First-principles data

- GdAu2 (space group Pnma): r²SCAN maximum local magnetic moment 7.09 Bohr magnetons, spontaneous magnetization 1.31 T, absolute spin polarisation at the Fermi level 12 %, energy of the lowest non-ferromagnetic order relative to the ferromagnetic state 2 meV per magnetic atom
- Ba2YNiO6 (space group Fm-3m): r2SCAN+U maximum local magnetic moment 0.17 Bohr magnetons, spontaneous magnetization 0.08 T, absolute spin polarisation at the Fermi level 100 %, energy of the lowest non-ferromagnetic order relative to the ferromagnetic state 52 meV per magnetic atom
- GdCo4B (space group P6/mmm): r²SCAN maximum local magnetic moment 7.26 Bohr magnetons, spontaneous magnetization 0.38 T, absolute spin polarisation at the Fermi level 50 %, energy of the lowest non-ferromagnetic order relative to the ferromagnetic state -48 meV per magnetic atom [experiment: saturation moment per atom 0.5417 μB (polycrystal, magnetization)]
- Li2Mn2GaTe5 (space group C2): r²SCAN maximum local magnetic moment 4.26 Bohr magnetons, spontaneous magnetization 0.34 T, absolute spin polarisation at the Fermi level 100 %, energy of the lowest non-ferromagnetic order relative to the ferromagnetic state 29 meV per magnetic atom